DD-PBE0 gives the neutral point defect In_Sn in rhombohedral SrIn2SnO6 in #146 (40-atom cell) (remark: doubtful: the run may have ended in a false, metastable or unconverged electronic or spin state) a computed widest band gap in the vicinity of the Fermi level of 2.621 eV, a computed energy separation between the highest filled and lowest empty states of 0.000 eV and a maximum site-projected spin moment of 0.246 μ_B.
WC predicts that Cd substituting for Ga (next to 4 As) in Ga8P3As3Sb2 in Amm2 (1 in 16) has a computed widest band gap in the vicinity of the Fermi level of 0.242 eV and a computed energy separation between the highest filled and lowest empty states of 0.000 eV.
GW (G0W0@PBEsol) predicts that trigonal Al4As3Sb in #156 has a computed widest band gap in the vicinity of the Fermi level of 1.006 eV and a computed energy separation between the highest filled and lowest empty states of 1.006 eV.
HSE06@PBE gives the neutral point defect Ar_i in monoclinic In4AlPAs4 in #8 (30-atom cell) a computed widest band gap in the vicinity of the Fermi level of 0.938 eV and a computed energy separation between the highest filled and lowest empty states of 0.938 eV.
evGW0@r2SCAN predicts that orthorhombic CaAg2GeF8 in #65 has a computed widest band gap in the vicinity of the Fermi level of 5.522 eV and a computed energy separation between the highest filled and lowest empty states of 5.522 eV.
r2SCAN predicts that orthorhombic InGa6P7 in #44 has a computed widest band gap in the vicinity of the Fermi level of 1.743 eV and a computed energy separation between the highest filled and lowest empty states of 1.743 eV.
DD-r2SCANH predicts that monoclinic In2Al4P5Sb in #8 has a computed widest band gap in the vicinity of the Fermi level of 1.162 eV and a computed energy separation between the highest filled and lowest empty states of 1.162 eV.
PBEsol predicts that monoclinic SrGeSe3 in #12 has a computed widest band gap in the vicinity of the Fermi level of 0.936 eV and a computed energy separation between the highest filled and lowest empty states of 0.936 eV.
HSE06 gives a neutral Ca vacancy (site 2 of 2) in Ca3As2P in P-62m (36-atom cell) (remark: doubtful: a missing or small moment may come from starting with too little spin, or none) a computed widest band gap in the vicinity of the Fermi level of 0.467 eV and a computed energy separation between the highest filled and lowest empty states of 0.000 eV.
HSE06 predicts that Sn5Ge10Si in P3m1 has a computed widest band gap in the vicinity of the Fermi level of 0.357 eV and a computed energy separation between the highest filled and lowest empty states of 0.357 eV.
r2SCAN+D4 predicts that the neutral point defect V_Zn in monoclinic Cd3ZnSSe3 in #6 (32-atom cell) has a computed widest band gap in the vicinity of the Fermi level of 1.469 eV and a computed energy separation between the highest filled and lowest empty states of 0.000 eV.
r2SCAN predicts that the point defect Pb_Pt in pyrite PtN2 (1 in 16) has a computed widest band gap in the vicinity of the Fermi level of 1.330 eV and a computed energy separation between the highest filled and lowest empty states of 1.330 eV.
N12-SX predicts that the point defect Ca_Sc (site 2 of 2) in trigonal ScInN2 in #156 (1 in 8) has a computed widest band gap in the vicinity of the Fermi level of 1.857 eV, a computed energy separation between the highest filled and lowest empty states of 0.000 eV, a net magnetic moment of the simulation cell (spin only) of 0.999 μ_B and a maximum site-projected spin moment of 0.229 μ_B.
HSE06 gives vanadium replacing W in cubic WN2 in #227 (25% V) (remark: doubtful) a computed widest band gap in the vicinity of the Fermi level of 1.159 eV, a net magnetic moment of the simulation cell (spin only) of 0.222 μ_B and a maximum site-projected spin moment of 0.049 μ_B.
HSE06 predicts that rhombohedral In3Ga3Al2As8 in #160 has a computed widest band gap in the vicinity of the Fermi level of 0.767 eV and a computed energy separation between the highest filled and lowest empty states of 0.767 eV.
HSE06 gives a neutral Mn vacancy in TiMnO4 in Cccm (36-atom cell) a computed widest band gap in the vicinity of the Fermi level of 1.672 eV, a computed energy separation between the highest filled and lowest empty states of 0.832 eV, a net magnetic moment of the simulation cell (spin only) of 11 μ_B and a maximum site-projected spin moment of 2.715 μ_B.
HSE06 predicts that the point defect Sb_Si in tetragonal BeAg2SiS4 in #82 (1 in 5) has a computed widest band gap in the vicinity of the Fermi level of 1.234 eV, a computed energy separation between the highest filled and lowest empty states of 0.700 eV, a net magnetic moment of the simulation cell (spin only) of 1 μ_B and a maximum site-projected spin moment of 0.136 μ_B.
B1WC gives tetragonal Cs3CdBr5 in #140 a computed widest band gap in the vicinity of the Fermi level of 4.264 eV and a computed energy separation between the highest filled and lowest empty states of 4.264 eV.
rev-vdW-DF2 gives Ge8S3SeTe4 in P1 a computed widest band gap in the vicinity of the Fermi level of 0.423 eV and a computed energy separation between the highest filled and lowest empty states of 0.423 eV.
DD-r2SCANH gives tetragonal K2PdF4 in #123 a computed widest band gap in the vicinity of the Fermi level of 7.453 eV and a computed energy separation between the highest filled and lowest empty states of 7.453 eV.
r2SCAN predicts that a neutral Al vacancy (site 1 of 3) in In4GaAl3P8 in Pm (32-atom cell) (remark: doubtful: the moment doesn't fit the electron count, so bands are partly filled on this k-mesh) has a computed widest band gap in the vicinity of the Fermi level of 0.652 eV and a computed energy separation between the highest filled and lowest empty states of 0.000 eV.
r2SCAN gives triclinic NiF4 in #2 a computed widest band gap in the vicinity of the Fermi level of 2.645 eV and a computed energy separation between the highest filled and lowest empty states of 2.645 eV.
TASK predicts that monoclinic In5As3S3 in #6 has a computed widest band gap in the vicinity of the Fermi level of 1.290 eV and a computed energy separation between the highest filled and lowest empty states of 1.290 eV.
HSE06 gives rhombohedral NaAg2BiBr6 in #146 a computed widest band gap in the vicinity of the Fermi level of 3.615 eV and a computed energy separation between the highest filled and lowest empty states of 3.615 eV.
PBEsol predicts that tetragonal NaZnAsO4 in #82 has a computed widest band gap in the vicinity of the Fermi level of 2.869 eV and a computed energy separation between the highest filled and lowest empty states of 2.869 eV.
HISS predicts that Se substituting for I (3-fold site) in RbBeI3 in C2/m (1 in 18) has a computed widest band gap in the vicinity of the Fermi level of 2.967 eV, a computed energy separation between the highest filled and lowest empty states of 2.176 eV, a net magnetic moment of the simulation cell (spin only) of 1 μ_B and a maximum site-projected spin moment of 0.452 μ_B.
DD-RSH-CAM predicts that the neutral point defect S_i in trigonal TiSn3S6Se2 in #164 (36-atom cell) has a computed widest band gap in the vicinity of the Fermi level of 1.019 eV and a computed energy separation between the highest filled and lowest empty states of 1.019 eV.
LDA gives the point defect Ti_Sr in tetragonal SrCu2O2 in #141 (1 in 6) a computed widest band gap in the vicinity of the Fermi level of 0.245 eV and a computed energy separation between the highest filled and lowest empty states of 0.145 eV. Experiment gives SrCu2O2 (I41/amd) a band gap of 3.2 eV (p-type).
HSE06 predicts that the point defect Pb_As in tetragonal Ag2InAsTe4 in #82 (1 in 4) (remark: doubtful) has a computed widest band gap in the vicinity of the Fermi level of 0.538 eV.
DD-RSH-CAM predicts that the point defect Ca_Sn in tetragonal SnS2 in #141 (1 in 8) has a computed widest band gap in the vicinity of the Fermi level of 1.627 eV. As measured, undoped SnS2 (P-3m1) has a band gap of 2.28 eV (single crystal, XPS and inverse photoemission).
HSE06 predicts that P substituting for Se (site 3 of 3) in a sheet of Pt3TeS2Se3 (1 in 9) has a computed widest band gap in the vicinity of the Fermi level of 1.169 eV and a computed energy separation between the highest filled and lowest empty states of 0.000 eV.
evGW0@r2SCAN gives B3 MgSe a computed widest band gap in the vicinity of the Fermi level of 4.372 eV and a computed energy separation between the highest filled and lowest empty states of 4.372 eV. When MgSe (F-43m) is measured, the band gap is 4.05 eV (zinc blende, 300 K).